We ran DFT (r2SCAN) on Nb₂NiPt in Pmm2, orthorhombic (1 + 1 superlattice) and found that its theoretical density is 11.94 g cm⁻³, its mean NN distance is 2.731 angstrom, its a is 2.751 angstrom, its b is 4.502 angstrom, its cell length c is 4.938 angstrom and its mean Pt–neighbor distance (12 nearest neighbors) is 2.786 angstrom.
When NiGe₂ in Fm-3m, cubic is calculated with DFT (r2SCAN), the theoretical density is 7.393 g cm⁻³, the mean NN distance is 2.460 angstrom, the a is 5.680 angstrom and the mean Ge–neighbor distance (4 nearest neighbors) is 2.460 angstrom.
When Cd₃Zn₃SeSTe₄ in P1, triclinic (2 + 2 superlattice) is calculated with DFT (r2SCAN), the theoretical density is 5.505 g cm⁻³, the mean NN distance is 2.573 angstrom, the a is 7.554 angstrom, the b is 8.691 angstrom, the cell length c is 10.61 angstrom and the mean S–neighbor distance (4 nearest neighbors) is 2.527 angstrom.
When TaN in P6₃/mmc, hexagonal is calculated with DFT (r2SCAN), the theoretical density is 15.28 g cm⁻³, the mean NN distance is 2.209 angstrom, the a is 2.948 angstrom, the cell length c is 5.630 angstrom and the mean Ta–neighbor distance (6 nearest neighbors) is 2.209 angstrom. In experiments on it, a = 3.048, c = 4.918 Å (diffraction). In experiments on TaN (hexagonal, P-62m), the density is 14.1 g/cm³ (directly measured, not X-ray density).
We ran DFT (r2SCAN) on TaRuGe in Pnma, orthorhombic and found that its theoretical density is 12.82 g cm⁻³, its mean NN distance is 2.540 angstrom, its a is 6.306 angstrom, its b is 3.958 angstrom, its cell length c is 7.363 angstrom and its mean Ta–neighbor distance (16 nearest neighbors) is 3.026 angstrom.
When 1T-TaSe₂ in P-3m1, trigonal is calculated with r2SCAN+D3(BJ), the theoretical density is 8.508 g cm⁻³, the mean NN distance is 2.592 angstrom, the a is 3.486 angstrom, the cell length c is 6.285 angstrom and the mean Ta–neighbor distance (6 nearest neighbors) is 2.592 angstrom. When TaSe2 (P-3m1) is measured, the density is 8.569 g/cm³ (1T) and a = 3.475, c = 6.278 Å (powder XRD).
When CrMoAs₄ in P-3m1, trigonal (2 + 2 superlattice) is calculated with DFT (r2SCAN), the theoretical density is 6.816 g cm⁻³, the mean NN distance is 2.434 angstrom, the a is 3.427 angstrom, the cell length c is 21.45 angstrom, the mean Cr–neighbor distance (6 nearest neighbors) is 2.421 angstrom and the mean Mo–neighbor distance (6 nearest neighbors) is 2.507 angstrom.
When HfVSe2S2 in P-3m1 (2 + 2 superlattice) is calculated with rVV10, the theoretical density is 5.772 g cm⁻³, the mean NN distance is 2.558 angstrom, the a is 3.577 angstrom, the cell length c is 11.72 angstrom, the mean Se–neighbor distance (3 nearest neighbors) is 2.665 angstrom and the mean S–neighbor distance (3 nearest neighbors) is 2.450 angstrom.
When Sc3TiNiPt in P4/mmm (1 + 1 superlattice) is calculated with DFT-PBEsol (remark: doubtful), the theoretical density is 6.904 g cm⁻³, the mean NN distance is 2.783 angstrom, the a is 4.564 angstrom, the cell length c is 10.08 angstrom, the mean Ni–neighbor distance (13 nearest neighbors) is 2.922 angstrom and the mean Pt–neighbor distance (13 nearest neighbors) is 2.935 angstrom.
When Ni4CuAgPb2 in Pmm2 (1 + 1 superlattice) is calculated with DFT (r2SCAN), the theoretical density is 11.73 g cm⁻³, the mean NN distance is 2.605 angstrom, the a is 4.364 angstrom, the b is 6.023 angstrom, the cell length c is 4.417 angstrom and the mean Cu–neighbor distance (12 nearest neighbors) is 2.738 angstrom.
When CoRuNiAl in P4/nmm (1 + 1 superlattice) is calculated with DFT-PBEsol, the theoretical density is 8.657 g cm⁻³, the mean NN distance is 2.455 angstrom, the a is 4.069 angstrom, the cell length c is 5.692 angstrom, the mean Ru–neighbor distance (8 nearest neighbors) is 2.537 angstrom and the mean Co–neighbor distance (8 nearest neighbors) is 2.432 angstrom.
When Mn₄Fe₂Pb₃Ge₃ in Pmma, orthorhombic (2 + 2 superlattice) is calculated with DFT-PBEsol, the theoretical density is 9.715 g cm⁻³, the mean NN distance is 2.520 angstrom, the a is 8.889 angstrom, the b is 4.282 angstrom, the cell length c is 10.52 angstrom and the mean Ge–neighbor distance (6 nearest neighbors) is 2.558 angstrom.